Calculated properties

In the lab, unstrained SiO2 (P42/mnm) shows an optical gap of 8.75 eV (single crystal, 290 K, optical absorption threshold). Within PW91, orthorhombic tridymite (SiO₂) in No. 20 (biaxial ε∥ = -1%, (001) plane) is found to have a computed direct band gap of 5.739 eV.

RbTl₂Bi in No. 225 was studied in PW91, where its density of states within about 0.2 eV of the Fermi energy equals 0.182 states/eV per atom and its Fermi-surface average of vF equals 5.660 10⁵ m/s.